DFT results

At the PBEsol level, GdGa2 (space group #191) (uniaxial [1-100] strain of +2%) shows a volume of 20.8 Å³ per atom. In experiments on unstrained GdGa2 (P6/mmm), the volume is 21.30 Å³/atom (diffraction).